First-principles data

GW (G0W0 from PBE) run on AsGa2P (space group Pm) finished: theoretical band gap = 1.70 eV; vs experiment: AsGa2P (alloy, F-43m): band gap 2.0 eV (300 K)
WC run on BiAs (space group F-43m) finished: theoretical band gap = 0.00 eV